Computed values

According to PBE+D3(BJ), MgO3Sn2 (space group Cmm2) has a volume of 17.1 Å³/atom. At the PBE+U level, Bi4Cu3Eu3 (space group I-43d) shows a volume of 26.8 Å³/atom. At the PBE level, Hf2Si7Tm2V4 (space group I4/mmm) shows a volume of 16.2 Å³/atom. According to WC, HfZr2TiS8 (space group P-42m) has a volume of 19.5 Å³/atom. At the PET-OMat-S+D3(BJ) (machine-learned potential) level, Ga2InO6Sc (space group P3m1) shows a volume of 11.8 Å³/atom. At the SevenNet-l3i5 (machine-learned potential) level, Co4MnNi3 (space group P-4m2) (+1% strain applied along the [001] axis) shows a volume of 11.1 Å³/atom. At the PBE level, AsGa2P (space group Cm) ((001)-plane biaxial strain: +3%) shows a volume of 23.1 Å³/atom. At the PET-OMat-S (machine-learned potential) level, AlMnNi2 (space group Fm-3m) shows a volume of 12.0 Å³/atom. According to MACE-MPA-0 (machine-learned potential), MgS2Zn (space group P-4m2) has a volume of 21.7 Å³/atom. According to PBEsol, δ-MoN (space group P63mc) (-1.5% biaxial strain in the (0001) plane) has a volume of 9.6 Å³/atom. Experiment gives unstrained MoN (P63mc) a volume of 10.01 Å³/atom (diffraction). At the SCAN level, AlBAs2 (space group R3m) shows a volume of 18.2 Å³/atom. According to revPBE, rutile tin dioxide (-0.75% strain applied along the [001] axis) has a volume of 13.2 Å³/atom. When unstrained SnO2 (P42/mnm) is measured, the volume is 11.92 Å³/atom (diffraction). According to SevenNet-l3i5 (machine-learned potential), HfV3O8 (space group Pmmm) has a volume of 10.9 Å³/atom. At the SevenNet-0 (machine-learned potential) level, Mn6N2NaZn (space group P4/mmm) shows a volume of 12.4 Å³/atom. According to rigid-ion Morse (force field), O6TiZr2 (space group P-3m1) (at 3 GPa) has a volume of 10.6 Å³/atom. At the PET-OMat-S (machine-learned potential) level, TiNi2Al (space group Fm-3m) shows a volume of 12.7 Å³/atom. According to PET-OMat-S (machine-learned potential), As2O6Sr (space group P-31m) (at 2 GPa) has a volume of 12.7 Å³/atom. According to r2SCAN, Cd3HgSeTe4Zn (space group C222) has a volume of 32.6 Å³/atom. According to PBE+SOC, wurtzite beryllium telluride (+1.5% strain applied along the [11-20] axis) has a volume of 22.6 Å³/atom. At the r2SCAN level, NbMo2N3 (space group P-6m2) shows a volume of 10.3 Å³/atom. According to revPBE, bcc antimony has a volume of 27.6 Å³/atom. Experimentally, Sb (R-3m) has a volume of 30.21 Å³/atom (299 K, diffraction). At the PBE+D3(BJ) level, BiIn2Sb (space group P4mm) shows a volume of 28.5 Å³/atom. At the revPBE+D3(BJ) level, cubic potassium bismuthide (space group Fm-3m) shows a volume of 38.9 Å³/atom. When K3Bi (P63/mmc) is measured, the volume is 45.17 Å³/atom (diffraction). According to PBE, HgSe2Zn (space group P3m1) (at 1 GPa) has a volume of 26.6 Å³/atom.